| Crystal | Space group | System | Method | Theoretical bandgap energy [eV] | observed |
|---|---|---|---|---|---|
| GaAlN2 | P3m1 | (11-20) surface, 9.4 Å film | LAK | 2.90 | - |
| ZrSnSe4 | P2/m | - | rVV10 | 0.00 | - |
| orthorhombic Ta2AsP (010) | Imm2, No. 44 | slab thickness = 6.8 Å | PBE+SOC | 0.00 | - |
| WMoS2Se2 | Pm | sheet, 1 layer | HSE06@PBE | 2.20 | WMoS2Se2 (alloy, P63/mmc): optical gap 1.74 eV (nanostructure, UV-Vis absorbance) |
| cubic Cs2PdF6 (110) | Fm-3m, No. 225 | slab thickness = 9.5 Å | r2SCAN | 2.56 | - |
| tetragonal Ga3AlP4 | I-42m, No. 121 | - | HSE06@PBE | 2.26 | - |
| NiCr2Te4 | C2/m | (001) surface, 11.9 Å film | PBE | 0.00 | - |
| monoclinic ZrO2 (001) | - | slab thickness = 7.8 Å | PBEsol | 3.88 | bulk ZrO2 (P21/c): band gap 5.5 eV |